First-principles data

Within AM05, fluorite-type AuGa2 is found to have an atomic volume of 18.7 A^3/atom. Experiment gives it a volume of 18.57 Å³/atom (diffraction).
Within G0W0@HSE06, antifluorite potassium sulfide (at the r2SCAN+rVV10 geometry) is found to have a calculated energy band gap of 4.64 eV.
Within rVV10, zincblende indium antimonide (space group F-43m, cubic) is found to have a longitudinal wave velocity vl of 3.38 km/s, a S-wave velocity VS of 1.84 km/s and a characteristic Debye temperature Θ of 182 K. Measurements on it find a longitudinal speed of sound of 3.8 km/s, a transverse speed of sound of 1.91 km/s (293 K) and a Debye temperature of 200 K (calorimetric, limit at 0 K).
Within r2SCAN meta-GGA, 1T-titanium disulfide (space group P-3m1, trigonal) is found to have a lattice parameter a of 3.431 Å and a unit-cell edge length c of 5.963 Å. Experimentally, TiS2 (P-3m1) has a = 3.408, c = 5.7 Å (hexagonal).
Ba3NiTa2O9 (space group P-3m1) was studied in BLYP, where its atomic volume equals 14.4 A^3/atom. In experiments on it, the volume is 13.53 Å³/atom (diffraction).
face-centered cubic iridium was studied in BLYP, where its C33 equals 493 GPa, its C44 equals 204 GPa and its C66 equals 204 GPa. As measured, it has a C44 of 262 GPa (fcc).
cubic Sr(NO3)2 (strontium nitrate) (space group Pa-3, cubic) was studied in vdW-DF2, where its G_iso equals 11.4 GPa, its polycrystalline elastic modulus E equals 30.8 GPa, its ν_iso equals 0.351, its C11 equals 43.2 GPa, its C12 equals 29.9 GPa and its C13 equals 29.9 GPa. When it is measured, the shear modulus is 11.5 GPa (293 K, Hill average of single-crystal elastic constants), the Young's modulus is 30.9 GPa (293 K, Hill average of single-crystal elastic constants), the Poisson's ratio is 0.347 (293 K, Hill average of single-crystal elastic constants), the C11 is 42.55 GPa (cubic, single crystal, 293 K) and the C12 is 29.21 GPa (293 K, ultrasonic).
SrHI3O9 (space group P21/c) was studied in vdW-DF-cx, where its atomic volume equals 14.4 A^3/atom.
Within HSE06 hybrid DFT, orthorhombic Rb2CuCl4 (rubidium tetrachlorocuprate) (space group Cmce, orthorhombic) is found to have a Cu spin moment of 0.66 Bohr magnetons.
monoclinic Pb2NbO2(SeO3)2Cl (space group P21, monoclinic) (structure relaxed at the r²SCAN level) was studied in PBE0, where its calculated energy band gap equals 4.33 eV. Measurements on Pb2NbO2(SeO3)2Cl (monoclinic) find a band gap of 3.67 eV.
chalcopyrite copper indium sulfide was studied in revPBE, where its longitudinal wave velocity vl equals 4.53 km/s, its S-wave velocity VS equals 2.37 km/s and its characteristic Debye temperature Θ equals 276 K. Experiment gives CuInS2 (I-42d) a Debye temperature of 264 K (bulk).
Within r2SCAN meta-GGA, monoclinic K3Ta2AsS11 (space group Cc, monoclinic) is found to have an atomic volume of 25.5 A^3/atom. Measurements on it find a volume of 24.22 Å³/atom (100 K, diffraction).
hexagonal Sc5Pb3 (space group P63/mcm, hexagonal) was studied in HSE06 hybrid DFT, where its magnetization M equals 0.00 μ_B/atom.
Within vdW-DF2, C14 ZrAl2 (space group P63/mmc) is found to have an atomic volume of 18.2 A^3/atom.
C15 TaV2 was studied in DFT-LDA, where its Ta spin moment equals 0.00 Bohr magnetons and its V spin moment equals 0.00 Bohr magnetons.
Within PBE0, monoclinic PbCu2O2 (space group C2/c, monoclinic) is found to have an E_f of -0.74 eV per atom.
Within HSEsol, Cs2Ag2TiS4 (space group P42/mcm) is found to have a calculated energy band gap of 2.30 eV. Experimentally, Cs2Ag2TiS4 (P42/mcm) has a band gap of 2.44 eV (optical absorption).
Within HSEsol, rock-salt SrO (space group Fm-3m) (remark: of the electrons alone, at long wavelengths) is found to have a refr. index of 1.85 and an optical anisotropy Δn of 0.000. As measured, SrO (Fm-3m) has a refractive index of 1.87 (average index).
rock-salt PbTe (space group Fm-3m) was studied in r2SCAN meta-GGA, where its atomic volume equals 34.9 A^3/atom. Experimentally, it has a volume of 29.18 Å³/atom (diffraction).
hexagonal Pd2Si (palladium silicide) (space group P-62m, hexagonal) was studied in DFT-LDA, where its E_f equals -0.77 eV per atom. Experimentally, it has a formation enthalpy of -240 kJ/mol, or -0.828 eV/atom (298 K).
Within PBE0, RbClO3 (space group R3m) (remark: without LO-TO splitting) is found to have an ω_max(Γ) of 1003 1/cm.
CaFeSi2O6 (space group C2/c) was studied in rev-vdW-DF2, where its C33 equals 242 GPa, its C44 equals 48.7 GPa and its C66 equals 66.9 GPa.
Within DFT (PBE), CdCl2-type nickel iodide (space group R-3m, rhombohedral) is found to have an εs of 8.8. In the lab, NiI2 (R-3m) shows a static permittivity of 6.2 (along c, infrared reflectivity).
Within AM05, CdSiP2 (space group I-42d) is found to have a G_iso of 41.2 GPa, a polycrystalline elastic modulus E of 106 GPa, a ν_iso of 0.283, a C11 of 122 GPa, a C12 of 59.1 GPa and a C13 of 64.4 GPa.
Within r2SCAN with independent particles and HSE06's gap, at long wavelengths, cubic scandium fluoride (structure relaxed at the r²SCAN level) is found to have a refr. index of 1.42 and an optical anisotropy Δn of 0.000. When it is measured, the refractive index is 1.401 (at 589 nm).
orthorhombic Pb3Bi2S6 (space group Cmcm, orthorhombic) was studied in r2SCAN0 (remark: it relaxed far from the starting structure), where its E_f equals -0.52 eV per atom.
Within HSE06+D3, beryllonite (NaBePO4) (space group P21/c) is found to have a calculated minimum vertical gap between the valence and conduction bands of 7.87 eV.
tetrahedrite Cu12Sb4S13 was studied in DFT-LDA, where its E_f equals -0.27 eV per atom. As measured, Cu12Sb4S13 (I-43m) has a formation enthalpy of -929.8 kJ/mol (powder, 298 K, EMF with a Cu+ solid electrolyte).
Within MACE-MPA-0 (a learned potential that was trained on PBE), at its own relaxed structure and not DFT's, hauerite (manganese disulfide) is found to have an E_f of -0.33 eV per atom. In experiments on it, the formation enthalpy is -224 kJ/mol, or -0.774 eV/atom (298 K).
Within r2SCAN meta-GGA, α-ThC2 (space group C2/c) is found to have a lattice parameter a of 6.732 Å, a b-axis length of 4.255 Å, a unit-cell edge length c of 6.749 Å and a β angle of 103.49 degrees. Experiment gives it a = 6.691, b = 4.231, c = 6.744 Å (monoclinic C2/c, powder, on the paper's own axes).
cubic ZnTe (zinc telluride) (space group F-43m, cubic) was studied in RPBE, where its lattice parameter a equals 6.266 Å. In the lab, ZnTe (F-43m) shows a = 6.104 Å (zincblende, 298 K).
1T-zirconium disulfide (space group P-3m1, trigonal) was studied in DFT (PBE) (remark: of the electrons alone, at long wavelengths), where its refr. index equals 2.75 and its optical anisotropy Δn equals 1.25. As measured, it has a refractive index of 1.74 (at 589 nm, least principal value).